Calculated properties

| Formula | Space group | System | Theory | Result | experiment |
|---|---|---|---|---|---|
| 413 MAX phase AlTi4N3 | - | double counting: following, bands: r2scan, kelvin: 600, wavelength: 5000 | r2SCAN+DMFT at 600 K with no U on the anions | PM-phase bandgap E_g in the DMFT calculation of optical spectra 0.0 eV; reflectivity at 5000 nm (DMFT) 75 %; α(5000 nm) from DMFT 17.4 per μm; conductivity spectral weight from 0 to 0.5 eV in DMFT, normalised to its band-theory value 106 %; share of incident solar energy absorbed by a flat surface in DMFT 39.5 %; visible light transmittance of a 10 nm metal film (DMFT) 28 % | AlTi4N3 (P63/mmc): band gap = 0 eV (a metal, no gap) |
| trigonal sodium hexahydroxogermanate | P-3, trigonal | - | DFT (r2SCAN) | bulk modulus 32 GPa | - |
| wolframite-type scandium tantalate | - | - | hybrid DFT (HSE06) | clamped-ion dielectric permittivity ε(∞) 4.32; minimum optical phonon frequency at q = 0 118 cm⁻¹; frequency of the highest optical mode at the Γ point (LO–TO splitting included) 846 cm⁻¹ | - |
| Ge3P4 | P-43m | - | hybrid DFT (HSE06) | cell volume per atom 20 Å3/atom | - |
| rhombohedral ZnAlSbTe | R3m, rhombohedral | - | a photodiode's simulation (drift-diffusion, with HSE06's gap and AMSET on r2SCAN's bands) | photodiode f_3dB 10.82 GHz; efficiency-bandwidth product 10.82 GHz; photodiode saturation current density 992.5 A/cm²; QE at 355 nm 100 % | - |
| tetragonal Si3As4 | I-42m, tetragonal | - | r2SCAN+rVV10 | cell volume per atom 22 Å3/atom | - |
| La5CS4 | C2/m | - | Meep, on r2SCAN | polarization extinction ratio (PER) of the wire grid at 365 nm 8.1 dB; TM transmittance of the wire-grid polarizer at 365 nm 76 % | - |
| tetragonal ordered Mg0.25Zn0.75Te | I-42m, tetragonal | - | hybrid DFT (HSE06) | calculated E_g 2.4 eV | Mg0.25Zn0.75Te (alloy, F-43m): band gap = 2.4 eV (UV-vis-NIR transmittance) |